First-principles data

[r2SCAN meta-GGA] S3Sc2Y (P-3m1), under uniaxial strain of -2% in the [11-20] direction: a-axis lattice constant = 3.756 Å, lattice parameter c = 9.312 Å, calculated density = 4.065 g/cm^3, mean nearest-neighbour (NN) spacing = 2.629 Å, smallest first-neighbour distance of sulfur = 2.605 Å, longest S–X distance (X = first-shell neighbor) = 2.742 Å
[HSE06 hybrid DFT] Cd2N3Ta (C2/m), under uniaxial strain of +1.6% in the [100] direction: a-axis lattice constant = 5.712 Å, length of lattice vector b = 9.698 Å, lattice parameter c = 5.821 Å, calculated density = 9.846 g/cm^3, mean nearest-neighbour (NN) spacing = 2.173 Å, smallest first-neighbour distance of nitrogen = 2.071 Å
[r2SCAN meta-GGA] AlIn5N4P2 (P3m1), under uniaxial strain of +2% in the [11-20] direction: a-axis lattice constant = 3.655 Å, lattice parameter c = 18.21 Å, calculated density = 5.590 g/cm^3, mean nearest-neighbour (NN) spacing = 2.164 Å, smallest first-neighbour distance of nitrogen = 1.853 Å, longest N–X distance (X = first-shell neighbor) = 2.228 Å
[r2SCAN meta-GGA] orthorhombic BaSi2: a-axis lattice constant = 9.041 Å, length of lattice vector b = 6.749 Å, lattice parameter c = 11.60 Å, calculated density = 3.633 g/cm^3, mean nearest-neighbour (NN) spacing = 2.731 Å, smallest first-neighbour distance of barium = 3.390 Å [experiment: a = 8.92, b = 6.75, c = 11.57 Å (diffraction, on the paper's own axes), density = 3.68 g/cm³ (orthorhombic BaSi2 type)]
[r2SCAN+D3(BJ)] Se4TaTe2Ti2 (P3m1), (0001) plane strained biaxially by +1%: a-axis lattice constant = 3.586 Å, lattice parameter c = 20.05 Å, calculated density = 6.304 g/cm^3, mean nearest-neighbour (NN) spacing = 2.658 Å, smallest first-neighbour distance of titanium = 2.593 Å, longest Ti–X distance (X = first-shell neighbor) = 2.604 Å
[r2SCAN meta-GGA] CoGe2Ni (P21/m): a-axis lattice constant = 4.793 Å, length of lattice vector b = 3.216 Å, lattice parameter c = 6.593 Å, calculated density = 8.590 g/cm^3, mean nearest-neighbour (NN) spacing = 2.364 Å, β angle of the conventional unit cell = 90.34 degrees
[rVV10] C20H28F2O4 (P21/c) (remark: doubtful): a-axis lattice constant = 6.461 Å, length of lattice vector b = 13.43 Å
[r2SCAN meta-GGA] Ir2SiZr (Cmcm), (010) plane strained biaxially by -2.25%: a-axis lattice constant = 3.643 Å, length of lattice vector b = 9.867 Å, lattice parameter c = 6.758 Å, calculated density = 13.78 g/cm^3, mean nearest-neighbour (NN) spacing = 2.504 Å, smallest first-neighbour distance of zirconium = 2.776 Å
[r2SCAN meta-GGA] NbSn4Ta (I422), (110) plane strained biaxially by +1.5%: a-axis lattice constant = 6.975 Å, lattice parameter c = 5.638 Å, calculated density = 9.069 g/cm^3, mean nearest-neighbour (NN) spacing = 2.923 Å, smallest first-neighbour distance of tin = 2.954 Å, longest Sn–X distance (X = first-shell neighbor) = 3.733 Å
[HSE06+D3] Be2F3I (Cm), under uniaxial strain of +1% in the [010] direction: a-axis lattice constant = 11.60 Å, length of lattice vector b = 4.675 Å, lattice parameter c = 4.769 Å, calculated density = 2.758 g/cm^3, mean nearest-neighbour (NN) spacing = 1.705 Å, smallest first-neighbour distance of beryllium = 1.551 Å
[DFT (PBEsol)] Fe3B (Pnma), +0.5% uniaxial strain along [001]: a-axis lattice constant = 5.238 Å, length of lattice vector b = 6.513 Å, lattice parameter c = 4.342 Å, calculated density = 7.998 g/cm^3, mean nearest-neighbour (NN) spacing = 2.045 Å, smallest first-neighbour distance of boron = 2.030 Å [experiment: Fe3B (Pnma): a = 5.43, b = 6.66, c = 4.45 Å (polycrystal, X-ray and electron diffraction, on the paper's own axes); unstrained Fe3B (phase not stated): density = 7.383 g/cm³ (X-ray)]
[r2SCAN meta-GGA] Cu2CdSnSeTe3 (Cm), -1% uniaxial strain along [100]: a-axis lattice constant = 8.613 Å, length of lattice vector b = 8.713 Å, lattice parameter c = 7.453 Å, calculated density = 5.937 g/cm^3, mean nearest-neighbour (NN) spacing = 2.543 Å, smallest first-neighbour distance of tellurium = 2.570 Å
[HSE06 hybrid DFT] RaSb2O6 (P-31m), +3% biaxial strain in the (0001) plane: a-axis lattice constant = 5.495 Å, lattice parameter c = 5.826 Å, calculated density = 6.165 g/cm^3, mean nearest-neighbour (NN) spacing = 2.109 Å, smallest first-neighbour distance of antimony = 2.020 Å, longest Sb–X distance (X = first-shell neighbor) = 2.020 Å
[HSE06+D3] SnS2 (R-3m): a-axis lattice constant = 3.649 Å, lattice parameter c = 18.49 Å, calculated density = 4.273 g/cm^3, mean nearest-neighbour (NN) spacing = 2.557 Å, smallest first-neighbour distance of sulfur = 2.557 Å, longest S–X distance (X = first-shell neighbor) = 2.557 Å [experiment: SnS2 (P-3m1): density = 4.6 g/cm³]
[r2SCAN meta-GGA] BaNiCl6 (R-3m): a-axis lattice constant = 9.295 Å, lattice parameter c = 7.827 Å, calculated density = 3.477 g/cm^3, mean nearest-neighbour (NN) spacing = 2.352 Å, smallest first-neighbour distance of barium = 3.183 Å, longest Ba–X distance (X = first-shell neighbor) = 3.914 Å
[r2SCAN+D3(BJ)] Cl8Ge3 (F-43c), under 2 GPa: a-axis lattice constant = 16.58 Å, calculated density = 2.922 g/cm^3, mean nearest-neighbour (NN) spacing = 2.129 Å, smallest first-neighbour distance of germanium = 2.101 Å, longest Ge–X distance (X = first-shell neighbor) = 2.399 Å, volume change = -13.04 %
[DFT (PBEsol)] brannerite O6Ti2U: a-axis lattice constant = 9.918 Å, length of lattice vector b = 3.728 Å, lattice parameter c = 6.820 Å, calculated density = 6.545 g/cm^3, mean nearest-neighbour (NN) spacing = 1.934 Å, β angle of the conventional unit cell = 120.1 degrees [experiment: a = 9.812, b = 3.77, c = 6.925 Å (brannerite (monoclinic), powder, diffraction, on the paper's own axes), density = 6.35 g/cm³ (brannerite, single crystal)]
[r2SCAN meta-GGA] Ge2SSe3, two-dimensional structure: a-axis lattice constant = 3.560 Å, length of lattice vector b = 6.157 Å, mean nearest-neighbour (NN) spacing = 2.489 Å, vertical height h between the lowest and highest atoms = 3.008 Å
[r2SCAN meta-GGA] ScRhCoSi2 (C2): a-axis lattice constant = 5.480 Å, length of lattice vector b = 16.39 Å, lattice parameter c = 5.550 Å, calculated density = 6.043 g/cm^3, mean nearest-neighbour (NN) spacing = 2.393 Å, β angle of the conventional unit cell = 119.6 degrees
[DFT (PBEsol)] CrIrPd6 (P4/mmm) (remark: doubtful): a-axis lattice constant = 5.430 Å, lattice parameter c = 3.881 Å, calculated density = 12.81 g/cm^3, mean nearest-neighbour (NN) spacing = 2.712 Å
[r2SCAN meta-GGA] In3LaMgPt (Pmma), (001) plane strained biaxially by -3%: a-axis lattice constant = 8.111 Å, length of lattice vector b = 4.268 Å, lattice parameter c = 7.753 Å, calculated density = 8.697 g/cm^3, mean nearest-neighbour (NN) spacing = 2.789 Å, smallest first-neighbour distance of magnesium = 2.580 Å
[r2SCAN meta-GGA] MgLa2Zn3 (P4/mmm): a-axis lattice constant = 3.500 Å, lattice parameter c = 11.37 Å, calculated density = 5.941 g/cm^3, mean nearest-neighbour (NN) spacing = 3.059 Å, smallest first-neighbour distance of magnesium = 2.891 Å, longest Mg–X distance (X = first-shell neighbor) = 2.891 Å
[r2SCAN meta-GGA] Ag4Pt4ScY3 (Cm), under uniaxial strain of +2.4% in the [100] direction: a-axis lattice constant = 9.263 Å, length of lattice vector b = 11.05 Å, lattice parameter c = 5.208 Å, calculated density = 10.60 g/cm^3, mean nearest-neighbour (NN) spacing = 2.799 Å, smallest first-neighbour distance of yttrium = 2.841 Å
[r2SCAN meta-GGA] Ge2Ni3Ti (P63/mmc), under uniaxial strain of -0.8% in the [0001] direction: a-axis lattice constant = 4.012 Å, lattice parameter c = 10.77 Å, calculated density = 8.163 g/cm^3, mean nearest-neighbour (NN) spacing = 2.427 Å, smallest first-neighbour distance of titanium = 2.656 Å, longest Ti–X distance (X = first-shell neighbor) = 2.815 Å
[DFT (PBEsol)] O8Si3Sn (Cmmm): a-axis lattice constant = 6.040 Å, length of lattice vector b = 6.222 Å, lattice parameter c = 5.673 Å, calculated density = 5.156 g/cm^3, mean nearest-neighbour (NN) spacing = 1.809 Å
[r2SCAN meta-GGA] Co2CuO4Pt (P2/c): a-axis lattice constant = 6.073 Å, length of lattice vector b = 5.634 Å, lattice parameter c = 4.880 Å, calculated density = 9.090 g/cm^3, mean nearest-neighbour (NN) spacing = 1.906 Å, β angle of the conventional unit cell = 105.5 degrees
[r2SCAN+D3(BJ)] HfSe4Sn (P-3m1), (0001) plane strained biaxially by -1%: a-axis lattice constant = 3.747 Å, lattice parameter c = 12.52 Å, calculated density = 6.689 g/cm^3, mean nearest-neighbour (NN) spacing = 2.677 Å, smallest first-neighbour distance of tin = 2.690 Å, longest Sn–X distance (X = first-shell neighbor) = 2.690 Å
[DFT (PBEsol)] AgBi2S3Cl (P21/m), -2% biaxial strain in the (001) plane: a-axis lattice constant = 7.490 Å, length of lattice vector b = 3.888 Å, lattice parameter c = 10.93 Å, calculated density = 7.040 g/cm^3, mean nearest-neighbour (NN) spacing = 2.701 Å, smallest first-neighbour distance of bismuth = 2.618 Å [experiment: AgBi2S3Cl (P21/m): a = 7.765, b = 3.999, c = 10.829 Å (X-ray diffraction, on the paper's own axes)]
[HSE06 hybrid DFT] CKN5O2 (Cc), (001) plane strained biaxially by -1%: a-axis lattice constant = 11.46 Å, length of lattice vector b = 5.159 Å, lattice parameter c = 8.871 Å, calculated density = 1.946 g/cm^3, mean nearest-neighbour (NN) spacing = 1.453 Å, smallest first-neighbour distance of carbon = 1.326 Å
[r2SCAN meta-GGA] Ruddlesden–Popper Sr3Ti2O7 (I4/mmm), -1.5% biaxial strain in the (110) plane: a-axis lattice constant = 3.898 Å, lattice parameter c = 20.08 Å, calculated density = 5.125 g/cm^3, mean nearest-neighbour (NN) spacing = 2.093 Å, smallest first-neighbour distance of strontium = 2.435 Å, longest Sr–X distance (X = first-shell neighbor) = 2.797 Å [experiment: unstrained Sr3Ti2O7 (Ruddlesden-Popper, I4/mmm): a = 3.9, c = 20.4 Å]
[HSE06 hybrid DFT] BiIn2O6Y (P-6m2): a-axis lattice constant = 3.664 Å, lattice parameter c = 25.16 Å, calculated density = 7.078 g/cm^3, mean nearest-neighbour (NN) spacing = 2.160 Å
[HSE06+D3] C24H12 (P21/c), at 4 GPa: a-axis lattice constant = 9.498 Å, length of lattice vector b = 4.466 Å, lattice parameter c = 14.63 Å, calculated density = 1.708 g/cm^3, mean nearest-neighbour (NN) spacing = 1.189 Å, smallest first-neighbour distance of carbon = 1.075 Å [experiment: C24H12 (P21/c): a = 10.049, c = 16.094 Å (on the paper's own axes)]